DFT results

Task: estimate the rVV10 result for AlB2-type thorium disilicide.
Answer: formation enthalpy -0.50 eV atom⁻¹
In the lab, ThSi2 (P6/mmm) shows a formation enthalpy of -174.1 kJ/mol (hexagonal, 298 K).

Task: estimate the BEEF-vdW result for KInSe2 (space group C2/c).
Answer: theoretical bandgap 1.46 eV
As measured, KInSe2 (C2/c) has a band gap of 2.71 eV (film, UV/visible spectroscopy).

Q: What does r2SCANh give for FeCr2O4 (space group Fd-3m) (remark: in its own antiferromagnetic order)?
A: The magnetization M is 0.00 μ_B/atom.
In experiments on it, the saturation moment per atom is 0.11 μB (spinel).

Task: estimate the LAK result for BaSO4 (space group Pnma).
Answer: unit cell dimension a 8.949 angstrom, b-axis length 5.467 angstrom and cell length c 7.194 angstrom
In experiments on BaSO4 (Pnma), a = 8.884, b = 5.456, c = 7.157 Å (diffraction, on the paper's own axes).